Formula	Symmetry	Case	Functional	Remark	Calculated electronic band gap [eV]	expt.
BaCdBiF	P4/nmm	-	PBEsol	doubtful: the gap is so narrow that the bands may be crossed or inverted	0.1	-
wurtzite AlN	P63mc	+0.75% uniaxial strain along [11-20]	GW (G0W0@PBE)	-	5.7	unstrained AlN (P63mc): band gap = 6.02 eV
GeNi4Si	Pmc21	-2.4% biaxial strain in the (100) plane	r2SCAN+rVV10	-	0.0	-
hafnium titanium oxide HfTi3O8	C2/m	+0.75% shear strain between [100] and [010]	TPSS	-	2.1	-
D022 hafnium trialuminide	-	-	LDA+SOC	-	0.0	-
strontium nickel tungstate	P4/mcc	-	PBEsol	not the ground state	0.0	Sr2NiWO6 (I4/m): band gap = 3.3 eV (powder, UV-vis diffuse reflectance)
marcasite-type FeSe2	Pnnm	+1.2% uniaxial strain along [010]	GW (G0W0@PBE)	doubtful: the k-points may have missed a band edge, or a crossing of bands	0.5	unstrained FeSe2 (Pnnm): band gap = 0.9 eV
lithium lanthanum tantalum oxide LiLa2TaO6	P21/c	-	HSE06@PBE	-	6.0	-
w-boron nitride	-	-1.5% biaxial strain in the (0001) plane	PBE	-	5.1	unstrained BN (hexagonal, P63/mmc): band gap = 6.0 eV (direct)
cesium sodium lanthanum chloride	P4/mmm	at 4 GPa	r2SCAN	-	4.3	-
BiCdSbSn	R3m	on the lattice of PbSnSbBi	PBE	-	0.0	-
nickel diarsenide	C2/c	+3% uniaxial strain along [001]	PBE	doubtful: the gap is so narrow that the bands may be crossed or inverted	0.1	unstrained NiAs2 (β, rammelsbergite, marcasite type, Pnnm): band gap = 0.05 eV (ceramic, approximate thermal gap from 400-500 K data, sintered sample, resistivity versus temperature)
CaMg2Sb2	P-3m1	+1% uniaxial strain along [11-20], other dimensions held	LDA	-	0.7	-
10H-zinc sulfide	-	-	HSE06@PBE	-	3.4	ZnS (phase not stated): band gap = 3.68 eV (bulk, approximate value)
scandium indium aluminum nitride Sc2InAlN4	I-4m2	+1.6% biaxial strain in the (100) plane	PBEsol+SOC	-	1.4	-
CuAu-ordered AlGaN2	-	+1% biaxial strain in the (001) plane	HSE06@PBE	-	4.1	-
orthorhombic GeS2	Fdd2	-	HSE06	-	3.5	GeS2 (phase not stated): band gap = 3.4 eV
tungsten trisulfide	P4/nmm	at 0.5 GPa	r2SCAN+rVV10	-	0.0	-
β-sodium gallate	-	-	mBJ	-	5.5	-
germanium nitride	P31c	+1.2% uniaxial strain along [0001]	HSE06@PBE	-	3.7	-
cadmium manganese zinc telluride Cd2MnZnTe4	Cm	+3% uniaxial strain along [100], other dimensions held	PBEsol	-	0.5	-
W2Se3Te	P3m1	-	HSE06@PBE	-	1.3	-
wurtzite gallium phosphide	-	+0.75% biaxial strain in the (0001) plane	PBEsol	-	1.2	GaP (P63mc): band gap = 2.19 eV (nanostructure, film, 10 K, photoluminescence excitation)
LuAgPF	R3m	-	HSE06@PBE	-	1.2	-
Ge2N4Si	Pm	+1% uniaxial strain along [010]	HSE06	-	4.6	-
Pb2TiSnO6	Amm2	-	PBE0	-	3.9	-
MoS2	R-3m	-	LDA	-	0.0	-
tin zinc oxide SnZnO2	Pm	at 4 GPa	PBE+D3(BJ)	-	0.0	-
cadmium tin telluride CdSnTe2	P-6m2	-	rSCAN	-	0.0	-
nickel germanide	Pnma	on the lattice of PdGe	PBEsol	-	0.0	-
HfZrSe4	C2/m	-	HSE06@PBE	doubtful: the step to a band edge, which was taken from another method's bands, may not hold here	0.9	-
CuAu-ordered AsGa2P	-	-	PBE+D3(BJ)+SOC	-	0.8	AsGa2P (alloy, F-43m): band gap = 2.0 eV (300 K)